Lu3ScHf2C4 [C2] was studied in PBEsol, where its volume equals 15.9 Å³/atom.
Within PBEsol+D3(BJ), MgSiO3 [Pmma] is found to have a volume of 10.4 Å³/atom. In the lab, MgSiO3 (Pbca) shows a volume of 10.42 Å³/atom (diffraction).
Within r2SCAN+D4, InGa3As2Bi2 [Amm2] is found to have a formation energy of -0.14 eV/atom.
Within GFN1-xTB (tight binding), Al3PAs2 [P3m1] (remark: without LO-TO splitting) is found to have a highest zone-center phonon frequency of 408 cm-1.
Mg₂Zn₄Se₅Te [P3m1] was studied in HSE06, where its volume equals 25.2 Å³/atom.
Ta₂Nb₄MoW₅ [I4/mmm] was studied in r²SCAN, where its formation energy equals -0.07 eV/atom.
Within r²SCAN, ordered WAl₀.₅Ga₀.₅S₄ [Cm] (shear strain of +6.75% between the [010] and [100] directions) is found to have a lowest optical phonon at the zone centre (negative if imaginary) of 76.79 cm⁻¹.
Within r²SCAN, Mg₂LiInSe₄ [Cm] is found to have a static dielectric constant of 7.9.